Q: What does DFT (r2SCAN) give for CeIn3 [Pm-3m]?
A: The cohesive energy is 3.33 eV/atom.

Q: What does DFT (r2SCAN) give for HfAu2 [I4/mmm, No. 139]?
A: The cohesive energy is 5.01 eV/atom.

Task: estimate the hybrid DFT (HSE06) result for CsCl-type RuAl.
Answer: shear modulus (isotropic average) 116 GPa, aggregate Young's modulus 297 GPa, orientation-averaged Poisson's ratio 0.282, C11 359 GPa, C12 160 GPa and C13 160 GPa
Experiment gives it a shear modulus of 106 GPa (polycrystal, experimental column of Table 8), a Young's modulus of 267 GPa (B2) and a Poisson's ratio of 0.28 (polycrystal, experimental column of Table 8).

Q: What does revPBE+D3 give for aeschynite-type CaTa2O6 (remark: of the electrons alone, at long wavelengths)?
A: The index of refraction (n) is 2.21 and the refractive index anisotropy (Δn) is 0.210.

Task: estimate the r²SCAN+U result for galaxite (MnAl2O4).
Answer: mean atomic volume 9.9 Å³/atom

Q: What does HSE06+D3 give for TlTiO(PO4) [Pna21] (remark: D3 may have made this false)?
A: The clamped-ion dielectric permittivity ε(∞) is 3.88.

Task: estimate the r²SCAN0 result for Li2WO4-I.
Answer: calculated smallest valence-to-conduction band separation at the same k-point 8.07 eV

Q: What does revPBE+D3 give for SrO2 [I4/mmm, No. 139]?
A: The a is 3.548 Å and the cell length c is 6.758 Å.
In the lab, it shows a = 3.57, c = 6.63 Å (tetragonal, X-ray diffraction).

Q: What does r²SCAN+rVV10 give for LiGaS2 [Pna21]?
A: The mean atomic volume is 19.8 Å³/atom.
Experimentally, it has a volume of 19.90 Å³/atom (diffraction).

Task: estimate the DFT (r2SCAN) result for Ni2SiO4 spinel.
Answer: bulk modulus K 227 GPa
Measurements on Ni2SiO4 (Fd-3m) find a bulk modulus of 223 GPa (spinel).

Q: What does optB86b-vdW give for gamma-TiAl [P4/mmm]?
A: The m_spin(Ti) is 0.00 μ_B.

Q: What does vdW-DF-cx give for helvite (Be3Mn4Si3O12S)?
A: The m_spin(Mn) is 3.90 μ_B.

Q: What does DFT (PBE) give for claudetite (As2O3) [P21/c, No. 14]?
A: The calculated band gap is 4.09 eV.
When it is measured, the band gap is 4.0 eV (monoclinic).

Task: estimate the B3LYP result for spinel MnFe2O4 [Fd-3m, No. 227].
Answer: bulk modulus K 164 GPa
Measurements on MnFe2O4 (Fd-3m) find a bulk modulus of 185 GPa (spinel).

Q: What does DFT (PBEsol) give for URu2Si2 [I4/mmm, No. 139]?
A: The mean atomic volume is 15.9 Å³/atom.
Experiment gives URu2Si2 (I4/mmm) a volume of 16.32 Å³/atom (diffraction).

Q: What does r²SCAN-L give for alpha-VIr?
A: The net magnetization is 0.00 μ_B/atom.

Q: What does RPBE give for YbCd6 [I23, No. 197]?
A: The a is 16.113 Å.
Experiment gives it a = 15.638 Å (diffraction).

Q: What does r²SCAN+rVV10, corrected for spin-orbit coupling give for CaWO4 [I41/a, No. 88]?
A: The calculated band gap is 4.53 eV.

Q: What does DFT (r2SCAN) give for NbAu2 [P6/mmm, No. 191]?
A: The cohesive energy is 4.59 eV/atom.

Q: What does r²SCAN with independent particles and HSE06's gap give for diamond-cubic Ge [Fd-3m] (on the r2SCAN structure) (remark: at long wavelengths)?
A: The index of refraction (n) is 3.91 and the refractive index anisotropy (Δn) is 0.000.
As measured, it has a refractive index of 4 (diamond, 298 K).

Task: estimate the B3LYP result for GdFeO3-type BaZrS3.
Answer: mean atomic volume 25.9 Å³/atom

Q: What does vdW-DF2 give for benitoite (BaTiSi3O9)?
A: The C33 is 198 GPa, the C44 is 53.4 GPa and the C66 is 57.5 GPa.

Q: What does r²SCAN0 give for alpha-Li3BO3?
A: The total (electronic + ionic) dielectric constant is 6.4.
Measurements on it find a static permittivity of 5 (ceramic, microwave frequency, sintered at 600 C).

Q: What does HSEsol give for K3Mo10O30 [C2/m, No. 12]?
A: The a is 18.466 Å, the b is 7.473 Å, the cell length c is 9.976 Å and the interaxial angle β is 119.11 degrees.